Calculated properties

Rb2CoI4 (P21/m) was studied in r2SCAN+U+rVV10, where its largest atom-resolved magnetic moment equals 2.58 Bohr magnetons, its saturation magnetic polarisation Js equals 0.00 T and its magnetic energy difference ΔE = E_other − EFM (lowest-energy other order) equals -1 meV per magnetic atom.
Mn2Ir4P (No. 139) was studied in r²SCAN, where its largest atom-resolved magnetic moment equals 3.44 Bohr magnetons, its saturation magnetic polarisation Js equals 0.00 T, its spin polarization ratio at the Fermi energy (absolute value) equals 0.0 % and its magnetic energy difference ΔE = E_other − EFM (lowest-energy other order) equals -211 meV per magnetic atom.
K2NiPdF6 (No. 87) was studied in r2SCAN+U, where its largest atom-resolved magnetic moment equals 1.69 Bohr magnetons and its saturation magnetic polarisation Js equals 0.00 T.
Li7CuF9 (No. 42) was studied in r²SCAN, where its largest atom-resolved magnetic moment equals 0.74 Bohr magnetons, its saturation magnetic polarisation Js equals 0.00 T and its magnetic energy difference ΔE = E_other − EFM (lowest-energy other order) equals -8 meV per magnetic atom.
Within r2SCAN+rVV10, CrThF6 (P2/c) (remark: the magnetic order is undecided) is found to have a largest atom-resolved magnetic moment of 3.03 Bohr magnetons, a saturation magnetic polarisation Js of 0.00 T and a magnetic energy difference ΔE = E_other − EFM (lowest-energy other order) of 0.0 meV per magnetic atom.
U4PuN5 (No. 8) was studied in r²SCAN, where its largest atom-resolved magnetic moment equals 4.09 Bohr magnetons, its saturation magnetic polarisation Js equals 0.00 T, its spin polarization ratio at the Fermi energy (absolute value) equals 0.0 % and its magnetic energy difference ΔE = E_other − EFM (lowest-energy other order) equals -13 meV per magnetic atom.
Within PBE, NaGd2AsS2 (No. 164) is found to have a largest atom-resolved magnetic moment of 6.89 Bohr magnetons, a saturation magnetic polarisation Js of 0.00 T and a magnetic energy difference ΔE = E_other − EFM (lowest-energy other order) of -8 meV per magnetic atom.
Within r²SCAN, Mn2ZrSn (No. 225) is found to have a largest atom-resolved magnetic moment of 3.59 Bohr magnetons, a saturation magnetic polarisation Js of 1.00 T, a spin polarization ratio at the Fermi energy (absolute value) of 42 % and a magnetic energy difference ΔE = E_other − EFM (lowest-energy other order) of 68 meV per magnetic atom.
Within r2SCAN+U, rubidium manganese trifluoride (No. 194) is found to have a largest atom-resolved magnetic moment of 4.23 Bohr magnetons, a saturation magnetic polarisation Js of 0.00 T and a magnetic energy difference ΔE = E_other − EFM (lowest-energy other order) of -26 meV per magnetic atom.
Within r2SCAN+rVV10, CaLaAs (No. 139) is found to have a largest atom-resolved magnetic moment of 0.09 Bohr magnetons, a saturation magnetic polarisation Js of 0.00 T, a spin polarization ratio at the Fermi energy (absolute value) of 0.0 % and a magnetic energy difference ΔE = E_other − EFM (lowest-energy other order) of -31 meV per magnetic atom.
Within r2SCAN+rVV10, MnV2S4 (No. 43) is found to have a largest atom-resolved magnetic moment of 3.82 Bohr magnetons, a saturation magnetic polarisation Js of 0.01 T, a spin polarization ratio at the Fermi energy (absolute value) of 59 % and a magnetic energy difference ΔE = E_other − EFM (lowest-energy other order) of -14.5 meV per magnetic atom.
Ag2CrF6 (No. 136) was studied in r2SCAN+U, where its largest atom-resolved magnetic moment equals 2.26 Bohr magnetons, its saturation magnetic polarisation Js equals 0.18 T, its spin polarization ratio at the Fermi energy (absolute value) equals 100 % and its magnetic energy difference ΔE = E_other − EFM (lowest-energy other order) equals 39 meV per magnetic atom.
NiMnO3 (No. 221) was studied in r²SCAN, where its largest atom-resolved magnetic moment equals 4.49 Bohr magnetons, its saturation magnetic polarisation Js equals 0.94 T, its spin polarization ratio at the Fermi energy (absolute value) equals 79 % and its magnetic energy difference ΔE = E_other − EFM (lowest-energy other order) equals -8 meV per magnetic atom. Experimentally, NiMnO3 (R-3) has an ordered moment of 2.2 μB (for Mn, neutron diffraction). Experimentally, NiMnO3 (ilmenite, R-3) has a saturation magnetisation of 0.126 T (298 K).
Within r2SCAN+U+rVV10, Li5Cr2O7 (No. 15) is found to have a largest atom-resolved magnetic moment of 1.64 Bohr magnetons, a saturation magnetic polarisation Js of 0.00 T and a magnetic energy difference ΔE = E_other − EFM (lowest-energy other order) of -2 meV per magnetic atom.
KGdGeTe4 (No. 4) was studied in r²SCAN (remark: the magnetic order is undecided), where its largest atom-resolved magnetic moment equals 7.05 Bohr magnetons, its saturation magnetic polarisation Js equals 0.00 T and its magnetic energy difference ΔE = E_other − EFM (lowest-energy other order) equals 0.0 meV per magnetic atom.
Within r2SCAN+U, Rb2V3O8 (P4bm) (remark: the magnetic order is undecided) is found to have a largest atom-resolved magnetic moment of 0.66 Bohr magnetons, a saturation magnetic polarisation Js of 0.05 T and a magnetic energy difference ΔE = E_other − EFM (lowest-energy other order) of 0.0 meV per magnetic atom.
Within r²SCAN, Sr2CrTiO6 (P4/mbm) is found to have a largest atom-resolved magnetic moment of 1.63 Bohr magnetons and a saturation magnetic polarisation Js of 0.00 T.
ScFeGa5 (No. 123) was studied in r²SCAN, where its largest atom-resolved magnetic moment equals 1.98 Bohr magnetons, its saturation magnetic polarisation Js equals 0.00 T, its spin polarization ratio at the Fermi energy (absolute value) equals 0.0 % and its magnetic energy difference ΔE = E_other − EFM (lowest-energy other order) equals -202 meV per magnetic atom.
Li2AlCrS4 (No. 10) was studied in PBE, where its largest atom-resolved magnetic moment equals 2.61 Bohr magnetons, its saturation magnetic polarisation Js equals 0.00 T and its magnetic energy difference ΔE = E_other − EFM (lowest-energy other order) equals -23.4 meV per magnetic atom.
KNa2NiO2 (No. 139) was studied in r²SCAN, where its largest atom-resolved magnetic moment equals 0.81 Bohr magnetons, its saturation magnetic polarisation Js equals 0.00 T and its magnetic energy difference ΔE = E_other − EFM (lowest-energy other order) equals -177 meV per magnetic atom.
Within HSE06, VTcF6 (No. 148) is found to have a largest atom-resolved magnetic moment of 2.20 Bohr magnetons and a saturation magnetic polarisation Js of 0.00 T.
MnFeF6 (P21/c) was studied in r2SCAN+U, where its largest atom-resolved magnetic moment equals 4.05 Bohr magnetons, its saturation magnetic polarisation Js equals 0.00 T and its magnetic energy difference ΔE = E_other − EFM (lowest-energy other order) equals -66.5 meV per magnetic atom.
VMnB2 (No. 38) was studied in r²SCAN, where its largest atom-resolved magnetic moment equals 2.40 Bohr magnetons, its saturation magnetic polarisation Js equals 0.70 T, its spin polarization ratio at the Fermi energy (absolute value) equals 25 % and its magnetic energy difference ΔE = E_other − EFM (lowest-energy other order) equals 4 meV per magnetic atom.
Within PBE, CsVI3 (No. 194) is found to have a largest atom-resolved magnetic moment of 2.52 Bohr magnetons, a saturation magnetic polarisation Js of 0.00 T and a magnetic energy difference ΔE = E_other − EFM (lowest-energy other order) of -100 meV per magnetic atom. Experiment gives it an ordered moment of 1.64 μB (for V, extrapolated to 0 K, by neutron scattering).
Within r2SCAN+rVV10, PbFe2Te4 (No. 12) is found to have a largest atom-resolved magnetic moment of 3.11 Bohr magnetons and a saturation magnetic polarisation Js of 0.00 T.
CrTi2O5 (No. 10) was studied in r2SCAN+U, where its largest atom-resolved magnetic moment equals 3.14 Bohr magnetons, its saturation magnetic polarisation Js equals 0.00 T and its magnetic energy difference ΔE = E_other − EFM (lowest-energy other order) equals -137 meV per magnetic atom.
Within r²SCAN, HfNi4As2 (No. 136) (remark: the magnetic order is undecided) is found to have a largest atom-resolved magnetic moment of 0.09 Bohr magnetons, a saturation magnetic polarisation Js of 0.05 T, a spin polarization ratio at the Fermi energy (absolute value) of 4 % and a magnetic energy difference ΔE = E_other − EFM (lowest-energy other order) of 0.0 meV per magnetic atom.
Zr2MnFe3 (No. 194) was studied in r²SCAN, where its largest atom-resolved magnetic moment equals 3.05 Bohr magnetons, its saturation magnetic polarisation Js equals 0.93 T, its spin polarization ratio at the Fermi energy (absolute value) equals 3 % and its magnetic energy difference ΔE = E_other − EFM (lowest-energy other order) equals 38 meV per magnetic atom.
RbNaNiO3 (No. 15) was studied in r²SCAN, where its largest atom-resolved magnetic moment equals 1.10 Bohr magnetons, its saturation magnetic polarisation Js equals 0.00 T and its magnetic energy difference ΔE = E_other − EFM (lowest-energy other order) equals -25 meV per magnetic atom.
Within r²SCAN, CsRuO3 (No. 57) is found to have a largest atom-resolved magnetic moment of 1.28 Bohr magnetons and a saturation magnetic polarisation Js of 0.34 T.
Within r2SCAN+U, Ra11VO13 (No. 123) is found to have a largest atom-resolved magnetic moment of 0.79 Bohr magnetons, a saturation magnetic polarisation Js of 0.00 T and a magnetic energy difference ΔE = E_other − EFM (lowest-energy other order) of -48 meV per magnetic atom.
Within r2SCAN+rVV10, GdMgAu2 (No. 139) is found to have a largest atom-resolved magnetic moment of 7.12 Bohr magnetons, a saturation magnetic polarisation Js of 1.05 T, a spin polarization ratio at the Fermi energy (absolute value) of 7 % and a magnetic energy difference ΔE = E_other − EFM (lowest-energy other order) of 8.4 meV per magnetic atom.